Calculated properties

La₂O₂Te [I4/mmm, no. 139]
functional: PBEsol
volume: 22 Å³ per atom
lab value: volume = 22.13 Å³/atom (diffraction)

Al₂CuIr [P4/mmm, no. 123]
functional: PBE
lowest optical phonon at the zone centre (negative if imaginary): 51.78 cm⁻¹